Calculated properties

r²SCAN+D3(BJ)-ATM gives Lu3ScTe3O4 (space group Amm2) (remark: doubtful: it includes the strain energy of another functional's geometry) an energy of formation of -2.75 eV/atom.
PBEsol gives ZnWF6 (space group R-3) an energy of formation of -2.21 eV/atom.
PET-OMat-S (machine-learned potential) predicts that Mg2CuGaSe4 (space group I-42m) has an energy of formation of -0.84 eV/atom.
PBEsol gives NiSi2 (nickel disilicide) (space group P4/mmm) an energy of formation of -0.28 eV/atom. When NiSi2 (Fm-3m) is measured, the formation enthalpy is -87 kJ/mol, or -0.3 eV/atom.
PBEsol predicts that TiNbC (space group R-3m) has an energy of formation of -0.62 eV/atom.
HSE06+D3(BJ) predicts that As3P (space group P-1) (remark: doubtful: it includes the strain energy of another functional's geometry) has an energy of formation of 0.07 eV/atom.
HSE06 predicts that C7Ge4Si (space group P3m1) has an energy of formation of 0.86 eV/atom.
r2SCAN predicts that MgAu2Al (space group P4/mmm) has an energy of formation of -0.47 eV/atom.
AM05 predicts that Pb3Se4 (space group C2/m) (remark: doubtful: it includes the strain energy of another functional's geometry) has an energy of formation of -0.35 eV/atom.
PBEsol gives Cu3Pt (space group R-3m) an energy of formation of -0.02 eV/atom. Experimentally, Cu3Pt (Pm-3m) has a formation enthalpy of -0.112 eV per atom.
AM05 gives Y2SnN2 (space group I4/mmm) (remark: doubtful: it includes the strain energy of another functional's geometry) an energy of formation of -1.23 eV/atom.
PET-OMat-S (machine-learned potential) predicts that Zn4GaGe (space group Pmmm) (remark: doubtful: it relaxed to a cell whose proportions differ from the given one's by over 8%) has an energy of formation of 0.09 eV/atom.
SCAN+rVV10 predicts that Te4Sb3AsI4 (space group Cm) has an energy of formation of -0.31 eV/atom.
PBEsol gives Hf4AuSiC2 (space group P-6m2) an energy of formation of -0.81 eV/atom.
r2SCAN predicts that Ti2Ge5C7 (space group R3m) has an energy of formation of 0.17 eV/atom.
r²SCAN+D3(BJ) predicts that ordered SbSeBr0.75Cl0.25 (space group Cm) has an energy of formation of -0.56 eV/atom.
r²SCAN+SOC gives Sr2IrZnC (space group P4/mmm) an energy of formation of -0.25 eV/atom.
RPA@r²SCAN gives Li3H3N2 (space group Pm) an energy of formation of -0.50 eV/atom.
r2SCAN predicts that Ba2Ca3Ge (space group R-3m) has an energy of formation of -0.11 eV/atom.
PBEsol gives ZnHfO3 (space group R3c) an energy of formation of -2.65 eV/atom.
HSE06 gives ScZrSnC (space group P6_3mc) an energy of formation of -0.88 eV/atom.
PET-MAD-S 1.6 (machine-learned potential) gives PdSi (palladium monosilicide) (space group Cmcm) an energy of formation of -0.34 eV/atom. Experimentally, PdSi (Pnma) has a formation enthalpy of -57.7 kJ/mol (298 K).
MACE-MPA-0 (machine-learned potential) gives BaSr2TiSn2O9 (space group P3m1) an energy of formation of -2.64 eV/atom.
MS1 gives Ca2PdAuP2 (space group P-6m2) an energy of formation of -0.98 eV/atom.